We ran PBEsol on Al<sub>2</sub>SrSi<sub>2</sub> in P-3m1 and found that its unit-cell parameter a is 4.175 angstrom, its lattice constant c is 7.324 angstrom, its volumetric mass density is 2.970 g cm⁻³ and its nearest-neighbor distance averaged over all atoms is 2.642 angstrom. As measured, it has a = 4.183, c = 7.41 Å (single crystal, 90 K, single-crystal diffraction).
We ran r2SCAN on Hg<sub>2</sub>La in P6/mmm and found that its unit-cell parameter a is 5.015 angstrom, its lattice constant c is 3.680 angstrom, its volumetric mass density is 11.19 g cm⁻³ and its nearest-neighbor distance averaged over all atoms is 3.074 angstrom. Measurements on Hg2La (P6/mmm) find a = 4.958, c = 3.64 Å (AlB2 type).
When BiAgMg in F-43m is calculated with PBEsol, the unit-cell parameter a is 6.632 angstrom, the volumetric mass density is 7.769 g cm⁻³, the nearest-neighbor distance averaged over all atoms is 2.872 angstrom and the mean nearest-neighbour (NN) distance of bismuth for a coordination number of 4 is 2.872 angstrom.
We ran PBEsol on ZnMgO<sub>2</sub> in P-6m2 (uniaxial strain ∥ [1-100]: -2%) and found that its unit-cell parameter a is 3.431 angstrom, its lattice constant c is 4.294 angstrom, its volumetric mass density is 4.542 g cm⁻³, its nearest-neighbor distance averaged over all atoms is 1.997 angstrom, its minimum first-shell coordination distance d<sub>min</sub> of Zn is 1.998 angstrom and its longest Zn–neighbour distance in the first coordination sphere is 2.147 angstrom.
When layered lithium cobalt dioxide (+2.4% biaxial strain parallel to (0001)) is calculated with PBEsol, the unit-cell parameter a is 2.883 angstrom, the lattice constant c is 13.58 angstrom, the volumetric mass density is 4.988 g cm⁻³, the nearest-neighbor distance averaged over all atoms is 1.972 angstrom, the minimum first-shell coordination distance d<sub>min</sub> of Co is 1.927 angstrom and the longest Co–neighbour distance in the first coordination sphere is 1.927 angstrom. Measurements on unstrained LiCoO2 (R-3m) find a density of 5.1 g/cm³. Measurements on unstrained LiCoO2 (hexagonal layered, R-3m) find a = 2.805, c = 14.06 Å.
We ran PBEsol on rock-salt calcium monosulfide and found that its unit-cell parameter a is 5.631 angstrom, its volumetric mass density is 2.683 g cm⁻³, its nearest-neighbor distance averaged over all atoms is 2.816 angstrom and its mean nearest-neighbour (NN) distance of sulfur for a coordination number of 6 is 2.816 angstrom. In experiments on it, a = 5.686 Å (face-centred cubic) and the density is 2.56 g/cm³ (296.75 K).
We ran PBEsol on RuSe2 in Pa-3 (at 1.5 GPa) and found that its unit-cell parameter a is 5.901 angstrom, its volumetric mass density is 8.370 g cm⁻³, its nearest-neighbor distance averaged over all atoms is 2.453 angstrom, its minimum first-shell coordination distance d<sub>min</sub> of Ru is 2.453 angstrom, its longest Ru–neighbour distance in the first coordination sphere is 2.453 angstrom and its (V − V<sub>0</sub>)/V<sub>0</sub> is -0.895 %. Measurements on RuSe2 (C2 (pyrite type), Pa-3) at ambient pressure find a = 5.92 Å. Measurements on RuSe2 (pyrite, Pa-3) at ambient pressure find a density of 8.25 g/cm³.
When AgTi<sub>2</sub> in I4/mmm (+3% biaxial strain parallel to (001)) is calculated with PBEsol, the unit-cell parameter a is 2.987 angstrom, the lattice constant c is 11.33 angstrom, the volumetric mass density is 6.689 g cm⁻³, the nearest-neighbor distance averaged over all atoms is 2.804 angstrom, the minimum first-shell coordination distance d<sub>min</sub> of Ti is 2.774 angstrom and the longest Ti–neighbour distance in the first coordination sphere is 2.987 angstrom. As measured, unstrained AgTi2 (MoSi2 type (C11b), I4/mmm) has a = 2.95 Å.